[DFT (PBEsol)] ZnB12C2 (R-3m, no. 166): mass per unit volume = 3.160 g/cc, avg. NN distance r_NN = 1.667 Å, lattice parameter a = 5.603 Å, unit-cell edge length c = 12.70 Å, mean bond length between the Zn site and its 2 nearest neighbours = 1.861 Å
[DFT (PBE)] SrCaCu2Se4 (P4/mmm): mass per unit volume = 4.851 g/cc, avg. NN distance r_NN = 2.642 Å, lattice parameter a = 4.895 Å, unit-cell edge length c = 8.152 Å, mean bond length between the Se site and its 2 nearest neighbours = 2.461 Å
[DFT (r2SCAN)] CsKCl2 (Cmcm, no. 63): mass per unit volume = 2.812 g/cc, avg. NN distance r_NN = 3.156 Å, lattice parameter a = 4.337 Å, b-axis lattice constant = 21.82 Å, unit-cell edge length c = 6.064 Å, mean bond length between the K site and its 5 nearest neighbours = 3.049 Å
[DFT (PBEsol)] CdIn2SnSb4 (Cm, no. 8): mass per unit volume = 5.701 g/cc, avg. NN distance r_NN = 2.802 Å, lattice parameter a = 15.25 Å, b-axis lattice constant = 4.608 Å, unit-cell edge length c = 7.974 Å, β angle of the conventional unit cell = 99.86 deg
[DFT (PBEsol)] HfNbSi4 (Amm2): mass per unit volume = 6.955 g/cc, avg. NN distance r_NN = 2.534 Å, lattice parameter a = 3.615 Å, b-axis lattice constant = 3.595 Å, unit-cell edge length c = 14.10 Å, mean bond length between the Hf site and its 10 nearest neighbours = 2.748 Å
[DFT (PBE)] NaLiB2O4 (C2, no. 5): mass per unit volume = 2.950 g/cc, avg. NN distance r_NN = 1.658 Å, lattice parameter a = 6.338 Å, b-axis lattice constant = 19.43 Å, unit-cell edge length c = 4.476 Å, β angle of the conventional unit cell = 134.9 deg
[DFT (r2SCAN)] Sr2Ti2Bi2OF2 (I4/mmm, no. 139): mass per unit volume = 6.739 g/cc, avg. NN distance r_NN = 2.447 Å, lattice parameter a = 4.116 Å, unit-cell edge length c = 21.61 Å, mean bond length between the Bi site and its 4 nearest neighbours = 2.947 Å [measured: a = 4.118 Å]
[DFT (r2SCAN)] ZnCd3O4 (P-43m, no. 215), +2.25% uniaxial strain along [001]: mass per unit volume = 6.364 g/cc, avg. NN distance r_NN = 2.069 Å, minimum first-shell distance around Cd = 2.204 Å, longest Cd–neighbour distance in the first coordination sphere = 2.206 Å, average Poisson strain = -1.052 %
[DFT (PBEsol)] MoPtSi (I4mm, no. 107): mass per unit volume = 12.48 g/cc, avg. NN distance r_NN = 2.548 Å, lattice parameter a = 2.955 Å, unit-cell edge length c = 9.723 Å, mean bond length between the Pt site and its 10 nearest neighbours = 2.742 Å
[rev-vdW-DF2] Y2Ge2O5 (P-3m1, no. 164): mass per unit volume = 5.042 g/cc, avg. NN distance r_NN = 2.295 Å, lattice parameter a = 3.471 Å, unit-cell edge length c = 12.72 Å, mean bond length between the Y site and its 3 nearest neighbours = 2.145 Å
[DFT (r2SCAN)] Lu2GaAlO6 (Cm, no. 8): mass per unit volume = 7.673 g/cc, avg. NN distance r_NN = 1.927 Å, lattice parameter a = 12.17 Å, b-axis lattice constant = 3.237 Å, unit-cell edge length c = 5.974 Å, β angle of the conventional unit cell = 93.53 deg
[DFT (LDA)] GaB2As2Sb (P3m1, no. 156): mass per unit volume = 5.691 g/cc, avg. NN distance r_NN = 2.184 Å, lattice parameter a = 3.667 Å, unit-cell edge length c = 9.092 Å, mean bond length between the B site and its 4 nearest neighbours = 2.211 Å
[DFT (PBEsol)] HgMgSeTe (P4/mmm, no. 123): mass per unit volume = 7.334 g/cc, avg. NN distance r_NN = 2.879 Å, lattice parameter a = 4.071 Å, unit-cell edge length c = 5.894 Å, mean bond length between the Mg site and its 6 nearest neighbours = 2.902 Å
[DFT (PBEsol)] AlBi2FeO6 (R3, no. 146): mass per unit volume = 8.451 g/cc, avg. NN distance r_NN = 1.996 Å, lattice parameter a = 5.474 Å, unit-cell edge length c = 13.56 Å, mean bond length between the Al site and its 6 nearest neighbours = 1.929 Å
[DFT (PBEsol)] Nb2CN (P4/mmm, no. 123): mass per unit volume = 8.187 g/cc, avg. NN distance r_NN = 2.205 Å
[DFT (PBE)] NbTaB2 (P4/mmm, no. 123): mass per unit volume = 10.06 g/cc, avg. NN distance r_NN = 2.301 Å, lattice parameter a = 3.255 Å, unit-cell edge length c = 4.603 Å, mean bond length between the B site and its 6 nearest neighbours = 2.302 Å